{"formula": "BaSiO₃", "sg": "Cmc2₁, No. 36", "xc": "r2SCAN+rVV10", "average volume per atom [Å3/atom]": 15.8}
{"formula": "WI2F6", "sg": "C2/m", "xc": "optB86b-vdW", "average volume per atom [Å3/atom]": 23.5}
{"formula": "GaRuMoV", "sg": "F4̄3m, No. 216", "xc": "PBEsol", "average volume per atom [Å3/atom]": 13.8}
{"formula": "HgICl", "sg": "Cmcm", "xc": "r2SCAN+D4", "average volume per atom [Å3/atom]": 35.5}
{"formula": "zircon-type LaPO₄", "xc": "r²SCAN", "average volume per atom [Å3/atom]": 13.8, "experiment": "LaPO4 (P21/c): volume 12.79 Å³/atom (diffraction)"}
{"formula": "KICl₂", "sg": "Pnma, No. 62", "xc": "r2SCAN+rVV10", "average volume per atom [Å3/atom]": 30.3, "experiment": "KICl2 (P21/c): volume 33.47 Å³/atom (diffraction)"}
{"formula": "SiS₄", "sg": "I4̄2d, No. 122", "xc": "r²SCAN", "average volume per atom [Å3/atom]": 27.2}
{"formula": "TaSb", "sg": "P6̄m2, No. 187", "xc": "r²SCAN", "average volume per atom [Å3/atom]": 21.0}